Computed values

Compound & Symmetry & Functional & Result & measured \\
\hline
tetragonal LiBaSeH & P4/nmm & r2SCAN+D4 & lowest optical phonon frequency at Γ (imaginary shown as negative) 43.42 cm⁻¹; average ε$_{∞}$ 4.589; zero-frequency electronic refractive index (directional average) 2.142; n$_{e}$ − n$_{o}$ -0.074 & - \\
AgAlS2 & P3m1 & PBEsol & cell volume per atom 17.9 Å³ per atom & volume = 18.14 Å³/atom (diffraction) \\